Computed values

formula, space group, system, expt., method, result
NaInTe2, "I4/mcm, #140", cell and ions relaxed in r2SCAN+rVV10, -, an optimally tuned hybrid with spin-orbit coupling, computed VBM–CBM gap 1.5 eV
alpha-MnAs, P63/mmc, -, MnAs (Pnma): volume 16.73 Å³/atom (diffraction), MS2, cell volume per atom 16 Å3/atom
witherite (BaCO3), Pnma, -, -, r2SCANh, computed minimum direct band gap 5.95 eV
wurtzite ZnO, P63mc, -, "a = 3.249, c = 5.207 Å (wurtzite, 298 K, natural zincite)", HSE06 hybrid DFT, unit-cell edge length a 3.249 Å; lattice constant c 5.223 Å
σ-Ta2Al, -, -, "formation enthalpy -34.2 kJ/mol (298 K, Knudsen effusion mass spectrometry)", rVV10, formation energy per atom -0.2 eV atom⁻¹
calcium gallate, "Pna2_1, #33", -, "a = 10.189, b = 7.725, c = 9.032 Å (diffraction, on the paper's own axes)", HSE06 hybrid DFT, unit-cell edge length a 10.334 Å; unit-cell parameter b 7.781 Å; lattice constant c 9.173 Å
LiZnP, F-43m, -, -, HSE06 hybrid DFT, formation energy per atom -0.6 eV atom⁻¹
LaV2Al20, "Fd-3m, #227", -, volume 16.99 Å³/atom (diffraction), optB86b-vdW, cell volume per atom 17 Å3/atom
hcp Gd, P63/mmc, -, bulk modulus 38.3 GPa (measurement temperature between 1 and 300 K), "PET-OMat, Reuss's bound at 300 K, on a structure that the potential relaxed and DFT didn't", bulk modulus B0 28 GPa
antifluorite Li2S, Fm-3m, -, "formation enthalpy -446.9 kJ/mol (cubic, 298 K)", RPBE, formation energy per atom -1.3 eV atom⁻¹
hexagonal lanthanum bromide, -, -, formation enthalpy -208 kcal/mol (298 K), r2SCAN meta-GGA, formation energy per atom -2.3 eV atom⁻¹
LaRu4Sb12, Im-3, -, -, revPBE, cell volume per atom 25 Å3/atom